Pt2Al3 [No. 164] was studied in BLYP, where its average volume per atom equals 17.2 Å³/atom. Within PBEsol, cubic Ba2BiTaO6 [Fm-3m] (at 2.5 GPa) is found to have an average volume per atom of 15.5 Å³/atom. Zr2Pt2S7Se [No. 8] (pressurized to 4 GPa) was studied in PBEsol, where its average volume per atom equals 18.7 Å³/atom. Within r2SCAN, Sc2CS [No. 115] is found to have an average volume per atom of 19.8 Å³/atom. Within LDA, Ag2Zn3In3 [No. 155] is found to have an average volume per atom of 17.8 Å³/atom. Experiment gives KNbO3 (P4mm) a volume of 12.98 Å³/atom (diffraction). rhombohedral potassium niobate was studied in r²SCAN+D3(BJ), where its average volume per atom equals 12.9 Å³/atom. Experimentally, unstrained MgGeO3 (R-3) has a volume of 9.67 Å³/atom (diffraction). ilmenite-type MgGeO3 [R-3] (-1% uniaxial strain along [0001]) was studied in PET-OMAD-S (machine-learned potential), where its average volume per atom equals 9.7 Å³/atom. La2As [I4/mmm] was studied in PBEsol, where its average volume per atom equals 27.6 Å³/atom. BaSbTe2F [No. 14] was studied in rVV10, where its average volume per atom equals 32.3 Å³/atom. Within PET-MAD-S 1.6 (machine-learned potential), Li2CdSiTe4 [I-42m] is found to have an average volume per atom of 30.4 Å³/atom. Within r2SCAN, Ti8SiGeC4S2 [Imm2] is found to have an average volume per atom of 12.8 Å³/atom. BaSrScFeO6 [F-43m] was studied in r²SCAN+rVV10 (remark: not the ground state), where its average volume per atom equals 12.2 Å³/atom. Within PET-MAD-S 1.6 (machine-learned potential), PbHgSSe [R-3m] is found to have an average volume per atom of 25.2 Å³/atom. Within PET-OMat-S (machine-learned potential), VCo4Ge6 [No. 121] is found to have an average volume per atom of 14.7 Å³/atom. When TaNi3 (Pmmn) is measured, the volume is 12.22 Å³/atom (diffraction). orthorhombic TaNi3 was studied in PET-OMat-S (machine-learned potential), where its average volume per atom equals 12.3 Å³/atom. Within PET-MAD-S 1.6 (machine-learned potential), NbWCN [No. 156] is found to have an average volume per atom of 10.8 Å³/atom.